Calculated properties

## HfSi<sub>3</sub>O<sub>8</sub> [P2/m]
PET-OMAD-S (machine-learned potential) results
volume: 8.9 Å³/atom

## IrPtSi<sub>2</sub> [P2<sub>1</sub>/m], -3.6% biaxial strain in the (001) plane
DFT-PBE results
volume: 14.3 Å³/atom

## Co4FePt3 [I4/mmm]
DFT-PBEsol results
volume: 12.5 Å³/atom

## TaCu [R-3m]
vdW-DF2 results
volume: 16.5 Å³/atom

## SrCaO<sub>2</sub> [R-3m]
MACE-MPA-0 (machine-learned potential) results
volume: 15.8 Å³/atom

## Hf<sub>5</sub>N<sub>5</sub>O<sub>2</sub> [C2/m], -1.5% uniaxial strain along [010]
DFT-r2SCAN results
volume: 11.4 Å³/atom

## CaPdF<sub>6</sub> [R-3], -1% biaxial strain in the (0001) plane
MACE-MPA-0 (machine-learned potential) results
volume: 16.1 Å³/atom
observed: unstrained CaPdF6 (R-3): volume 14.18 Å³/atom (diffraction)

## Sn<sub>4</sub>GeS<sub>3</sub>Te<sub>2</sub> [R3m], +1% biaxial strain in the (0001) plane
DFT-r2SCAN results
volume: 27.2 Å³/atom

## WMoGeSi<sub>3</sub> [Cm]
optB88-vdW results
volume: 14.4 Å³/atom

## MnCoNi<sub>6</sub> [Pmm2]
MACE-MPA-0 (machine-learned potential) results
volume: 11.2 Å³/atom

## NbReS<sub>2</sub>Se<sub>2</sub> [P-6m2], -1.5% biaxial strain in the (0001) plane
r2SCAN+D3(BJ) results
volume: 19.3 Å³/atom

## Li<sub>3</sub>Cu<sub>2</sub>SbO<sub>6</sub> [C2/m]
DFT (LDA) results
volume: 9.3 Å³/atom

## Mn<sub>6</sub>RuPtC<sub>2</sub> [P4/mmm]
DFT-PBEsol results
remark: doubtful
volume: 10.9 Å³/atom

## Au<sub>2</sub>PbP<sub>2</sub> [Cmcm], -0.75% biaxial strain in the (001) plane
PET-OMAD-S (machine-learned potential) results
volume: 20.4 Å³/atom
observed: unstrained Au2PbP2 (Cmcm): volume 20.64 Å³/atom (diffraction)

## TiSn<sub>2</sub>PtSe<sub>8</sub> [C2/m]
DFT-PBEsol results
volume: 24.4 Å³/atom

## WCrB<sub>8</sub> [C2/m], -1.5% biaxial strain in the (100) plane
PET-OMat-S (machine-learned potential) results
volume: 7.9 Å³/atom

## Mg<sub>4</sub>AsI<sub>5</sub> [P-62m]
SevenNet-l3i5 (machine-learned potential) results
volume: 35.9 Å³/atom

## Hf2CN [P4/mmm]
DFT-r2SCAN results
volume: 11.9 Å³/atom

## GeSi<sub>3</sub> [P-4m2], +1.5% biaxial strain in the (100) plane
MACE-MPA-0 (machine-learned potential) results
volume: 21.5 Å³/atom

## In4GaP3Sb2 [Cm]
PET-OMat-S+D3(BJ) (machine-learned potential) results
volume: 27.7 Å³/atom

## BiO<sub>2</sub> [P4<sub>2</sub>/mnm], started as rutile
MACE-MPA-0 (machine-learned potential) results
volume: 15.9 Å³/atom
observed: BiO2 (P21/m): volume 23.80 Å³/atom (298 K, diffraction)

## Mg4Ge2SnSiN8 [P1]
PET-MAD-S 1.6 (machine-learned potential) results
volume: 12.0 Å³/atom

## TaNbC<sub>2</sub> [R-3m]
r2SCAN+D3(BJ) results
volume: 11.1 Å³/atom

## TiTaSiGe [Pmmm], -1% biaxial strain in the (001) plane
rev-vdW-DF2 results
volume: 15.8 Å³/atom